Calculated properties

crystal	symmetry	case	theory	remark	result	measured
CsAsI4	Cmmm	-	PET-MAD-S 1.6 (machine-learned potential)	-	formation enthalpy -0.78 eV per atom	-
ordered Mg0.25Cd0.25Zn0.5O	Pm	-	MACE-MPA-0 (machine-learned potential)	-	B_0 107 GPa	-
As1 Sb3 Se3	R3m	-1.2% axial strain in the [1-100] direction	r2SCAN+rVV10	-	energy relative to the unstrained structure 0.328 meV atom⁻¹; uniaxial normal stress (compression negative) -0.265 GPa	-
wurtzite CdTe	P63mc	at 1.5 GPa	DFT (PBE)	without LO-TO splitting	ω_max(Γ) 144 cm⁻¹	CdTe (F-43m) at ambient pressure: highest zone-centre phonon 141 cm⁻¹ (Raman scattering)
ordered ScIn0.5Ga0.5O3	Cm	-	DFT (PBEsol)	-	unit-cell parameter a 13.00 Å; unit-cell parameter b 3.233 Å; unit-cell parameter c 6.149 Å; mass density 4.889 g/cc; mean distance to the closest neighbouring atom 1.962 Å; angle between the a and c axes of the conventional cell 103.2 °	-
inverse perovskite lithium strontium hydride	-	-	DFT-LDA	-	B_0 51 GPa	-
Mg2SnGeO6	R3	+2.25% shear strain between [1-100] and [0001]	LAK	-	computed energy gap 4.41 eV	-
ordered Cd0.5Zn0.5Se0.5Te0.5	Pmm2	-	r2SCAN meta-GGA	-	average volume per atom 28.4 Å3/atom	-
Ti3Co3Ge2Si	P-62m	-	DFT (PBEsol)	-	average volume per atom 13.0 Å3/atom	-
rubidium iodide	Pm-3m	lattice parameters set to KI values	DFT-LDA	-	static ε_r 6.2	unstrained RbI (Fm-3m): static permittivity 5 (at 2 MHz)
wolframite-type scandium orthoniobate	P2/c	-	r2SCAN meta-GGA	-	average volume per atom 11.6 Å3/atom	-
NiPS3	C2/m	-	rev-vdW-DF2	-	mass density 3.407 g/cc; mean distance to the closest neighbouring atom 2.124 Å; unit-cell parameter a 5.785 Å; unit-cell parameter b 10.02 Å; unit-cell parameter c 6.532 Å; angle between the a and c axes of the conventional cell 107.0 °	a = 5.812 Å (on the paper's own axes)